Computed values

* ordered AlP$_{0.25}$As$_{0.5}$Sb$_{0.25}$ [R3m], +2% uniaxial strain along [0001]: DFT (LDA) volume 23.6 Å³ per atom
* ordered SrInAlTe$_{2.5}$Se$_{1.5}$ [P1]: PET-MAD-S 1.6 (machine-learned potential) volume 33.1 Å³ per atom
* InGa$_{2}$P$_{3}$ [I-4m2], -1.5% biaxial strain in the (001) plane: DFT-PBEsol volume 21.4 Å³ per atom
* δ-TaNO: DFT-PBEsol volume 13.0 Å³ per atom; vs experiment: TaNO (P21/c): volume 10.66 Å³/atom (diffraction)